Calculations on Cl incorporated on the S sublattice (site 2 of 2) in SeS (#19) (1/16 substitution) with HSE06+D3(BJ) yield a calculated width of the largest electronic gap close to E$_F$ of 1.535 eV, a calculated gap between the highest occupied and lowest unoccupied levels of 1.535 eV, a total magnetic moment per cell of 1 μ_B and a max. atomic spin moment m$_s$ of 0.431 μ_B.
With DFT (PBEsol), we obtain for a (10$\bar{1}$0)-oriented slab of Y$_3$NiIn$_5$ (~13 Å thick, indexed on the ordered crystal's axes) a density of electronic states g(E) within roughly 0.2 eV on either side of the Fermi level of 0.551 states/eV per atom.
Calculations on V$_7$Pt(100) surface (#139) (8.4 Å thick film) with hybrid DFT (HSE06) yield a density of electronic states g(E) within roughly 0.2 eV on either side of the Fermi level of 0.677 states/eV per atom.
With DFT (LDA), we obtain for Cd incorporated on the Ti sublattice in L12 TiAl$_3$ (25% Cd-doped) a density of electronic states g(E) within roughly 0.4 eV on either side of the Fermi level of 0.463 states/eV per atom.
Calculations on Ti$_4$C$_3$Bi (#194) with DFT (PBEsol) yield a density of electronic states g(E) within roughly 0.4 eV on either side of the Fermi level of 0.469 states/eV per atom.
Calculations on ZrTi$_3$Ge$_2$ (#107) with r2SCAN+SOC yield a density of electronic states g(E) within roughly 0.2 eV on either side of the Fermi level of 0.949 states/eV per atom.
Calculations on V$_3$Mo$_2$Pd (#123) with DFT (PBEsol) yield a bulk modulus K of 226 GPa.
With hybrid DFT (HSE06), we obtain for Ti incorporated on the Sc sublattice (next to 2 Cu and 10 Si) in Sc$_2$CuSi$_3$ (#69) (1/12 substitution) a density of electronic states g(E) within roughly 0.4 eV on either side of the Fermi level of 0.257 states/eV per atom.
Calculations on TaW$_2$Mo(110) surface (#225) (9.0 Å thick film) with DFT (PBEsol) yield a work function Φ of 4.8 eV.
Calculations on KIrSe$_2$(11$\bar{2}$0) surface (#166) (7.7 Å thick film) with N12-SX yield a calculated minimum direct band gap of 1.297 eV.
Calculations on Heusler TiNi$_2$Ga (#225) with DFT (PBEsol) yield a density of electronic states g(E) within roughly 0.2 eV on either side of the Fermi level of 0.830 states/eV per atom and a mean carrier speed at the Fermi energy of 2.759 10⁵ m/s.
With DFT (r2SCAN), we obtain for a neutral vacant Ga site (site 2 of 4) in Ga$_4$Al$_2$P$_5$As (#156) (36-atom supercell) (remark: doubtful) a total magnetic moment per cell of 0.980 μ_B.
With DFT (r2SCAN), we obtain for vanadium incorporated on the Nb sublattice (next to 13 Nb and 1 Pd) in Nb$_2$Pd (#129) (1/16 substitution) a density of electronic states g(E) within roughly 0.4 eV on either side of the Fermi level of 0.796 states/eV per atom.
Calculations on a two-dimensional (2D) nanosheet of Ag$_2$TeI$_6$ (#162) (number of layers: 4) with HSE06+D3 yield a calculated minimum direct band gap of 2.216 eV.
Calculations on Te incorporated on the Se sublattice in CsCo$_2$Se$_2$ (#139) (1/10 substitution) with hybrid DFT (HSE06) yield a density of electronic states g(E) within roughly 0.4 eV on either side of the Fermi level of 0.123 states/eV per atom, a spin polarization near the Fermi level of -16.52 %, a total magnetic moment per cell of 24.96 μ_B and a max. atomic spin moment m$_s$ of 2.325 μ_B.
Calculations on Hf incorporated on the U sublattice in UIr$_2$Si$_2$ (#139) (1/6 substitution) with DFT (PBEsol) yield a density of electronic states g(E) within roughly 0.4 eV on either side of the Fermi level of 1.222 states/eV per atom, a spin polarization near the Fermi level of 13.70 %, a total magnetic moment per cell of 2.383 μ_B and a max. atomic spin moment m$_s$ of 1.718 μ_B.
With optB88-vdW, we obtain for RhIn$_2$ (#225) (remark: doubtful: it includes the strain energy of another functional's geometry) a ΔH$_f$ of -0.2 eV atom⁻¹.
Calculations on Y$_5$Ir$_4$Ni (#123) with GAM yield a calculated band gap of 0.0 eV.
Calculations on B2 PdAl (Pm-3m) with DFT (PBEsol) yield a density of electronic states g(E) within roughly 0.4 eV on either side of the Fermi level of 0.319 states/eV per atom.
With DFT (r2SCAN), we obtain for the (110) surface of BaLa3 (P4/mmm) (10.5 Å film) a density of electronic states g(E) within roughly 0.2 eV on either side of the Fermi level of 1.694 states/eV per atom.
With DFT (LDA), we obtain for a sheet of Ti2CF2 (P-3m1) (3 layers) a work function Φ of 5.0 eV.
When undoped SnSe2 (1T layered hexagonal (trigonal), P-3m1) is measured, the band gap is 1.0 eV (optical absorption). With optPBE-vdW, we obtain for Si incorporated on the Sn sublattice in 1T-SnSe$_2$ (1/9 substitution) a calculated width of the largest electronic gap close to E$_F$ of 0.444 eV and a calculated gap between the highest occupied and lowest unoccupied levels of 0.444 eV.
With hybrid DFT (HSE06), we obtain for PdNi$_2$Sn$_4$(110) surface (#12) (11.6 Å thick film) (remark: doubtful: it includes the strain energy of another functional's geometry) a surface energy of 1.1 J m⁻².
With hybrid DFT (HSE06), we obtain for a neutral Y vacancy (site 3 of 3) in LaY5Al4 (P4/mmm) (40-atom cell) a density of electronic states g(E) within roughly 0.4 eV on either side of the Fermi level of 0.544 states/eV per atom.